Calculated properties

LDA run on orthorhombic FeBr4 (Cmmm) finished: largest spin moment on one atom = 1.700 μB
rMS-RPBEl run on tetragonal Cu2FeSiS4 (I-42m) (remark: not the ground state) finished: largest spin moment on one atom = 3.302 μB; vs experiment: Cu2FeSiS4 (Pmn21): ordered moment = 2.9 μB (for Fe, give or take 0.1, at 2 K, by neutron diffraction, on a powder)
HSE06 run on rutile CrO2 (P42/mnm) (remark: not the ground state) finished: largest spin moment on one atom = 1.737 μB
HSE06 run on rhombohedral CaMn3O6 (R3) finished: largest spin moment on one atom = 4.266 μB
r²SCAN run on tetragonal NiGa2S4 (I-4) finished: largest spin moment on one atom = 1.327 μB
PBEsol+SOC run on rhombohedral MnZrF6 (R-3) finished: largest spin moment on one atom = 4.572 μB, largest orbital moment on one atom, in size = 0.001 μB
r²SCAN run on cubic TiCrNiAl (F-43m), under uniaxial strain of -1.2% in the [001] direction finished: largest spin moment on one atom = 3.582 μB, energy relative to the unstrained cell = 0.583 meV/atom, uniaxial stress, positive in tension = -1.131 GPa
LDA+U run on triclinic AgMnInTe3 (P1) finished: largest spin moment on one atom = 4.448 μB
GGA-PBEsol run on FrOsF6 (R-3m), +1% biaxial strain in the (10-10) plane finished: largest spin moment on one atom = 1.588 μB, energy relative to the unstrained cell = 0.278 meV/atom, mean in-plane stress, positive in tension = 0.227 GPa
HSE06 run on monoclinic Sc2NbVO7 (Cm) finished: largest spin moment on one atom = 1.544 μB
BEEF-vdW run on rhombohedral CdMoF6 (R-3), constrained to the ZnMoF6 lattice finished: largest spin moment on one atom = 1.707 μB
vdW-DF-cx run on monoclinic BaSr2NiO4 (C2/c) finished: largest spin moment on one atom = 1.232 μB
r²SCAN run on trigonal SrCu2F6 (P-31m) finished: largest spin moment on one atom = 0.784 μB
HSE06 run on orthorhombic Cs2VI3F (Immm), under uniaxial strain of +1% in the [010] direction finished: largest spin moment on one atom = 2.479 μB, energy relative to the unstrained cell = 0.385 meV/atom, uniaxial stress, positive in tension = 0.325 GPa
WC run on rhombohedral PdNiF6 (R-3) finished: largest spin moment on one atom = 1.563 μB
WC run on cubic Sr2MnTeO6 (Fm-3m) (remark: not the ground state) finished: largest spin moment on one atom = 4.265 μB
r2SCAN+rVV10 run on rhombohedral AuCrS2 (R-3m), under biaxial strain of -2% in the (10-10) plane finished: largest spin moment on one atom = 2.851 μB
MS-PBEl run on rhombohedral ZnLa2VO6 (R-3) finished: largest spin moment on one atom = 0.937 μB
B1WC run on orthorhombic GdScO3 (Pnma), uniaxial [100] strain of +3%, laterally clamped finished: largest spin moment on one atom = 6.835 μB
r²SCAN run on cubic Cs2KMoI6 (Fm-3m) finished: largest spin moment on one atom = 2.534 μB
HSE06+D3(BJ) run on VSnS2Se2 (P-3m1), +1% biaxial strain in the (0001) plane finished: largest spin moment on one atom = 1.312 μB, energy relative to the unstrained cell = 1.963 meV/atom, mean in-plane stress, positive in tension = 1.504 GPa
rev-vdW-DF2+U run on rhombohedral MoSbF6 (R-3) finished: largest spin moment on one atom = 2.532 μB
r2SCAN+SOC run on rhombohedral LiRuF6 (R-3) finished: largest spin moment on one atom = 2.174 μB, largest orbital moment on one atom, in size = 0.032 μB
HISS run on rhombohedral GdAuSTe (R-3m) finished: largest spin moment on one atom = 7.039 μB
r2SCAN+rVV10 run on OsGaCl6 (R-3m) (remark: not the ground state) finished: largest spin moment on one atom = 0.688 μB
GGA-PBEsol run on NbVBr6 (I4/mmm) (remark: doubtful) finished: largest spin moment on one atom = 2.250 μB
rev-vdW-DF2+SOC run on tetragonal ZrAl2Mn3 (P4/mmm) (remark: doubtful: the result may owe much to the strain of another method's geometry) finished: largest spin moment on one atom = 2.750 μB
HSE06 run on tetragonal TbAgTe2 (P-42_1m) finished: largest spin moment on one atom = 6.030 μB
r²SCAN run on tetragonal Cs2KMoBrF5 (I4mm), +3% equibiaxial strain in (001), other strain components zero finished: largest spin moment on one atom = 1.961 μB, energy relative to the unstrained cell = 7.027 meV/atom, mean in-plane stress, positive in tension = 1.422 GPa
LDA+U+SOC run on InGeCrF6 (P3) finished: largest spin moment on one atom = 2.952 μB, largest orbital moment on one atom, in size = 0.050 μB
rMS-RPBEl run on orthorhombic CuSiO3 (Pmma), under uniaxial strain of +1.5% in the [010] direction (remark: not the ground state) finished: largest spin moment on one atom = 0.696 μB
r2SCAN0 run on rhombohedral CsErS2 (R-3m) finished: largest spin moment on one atom = 2.955 μB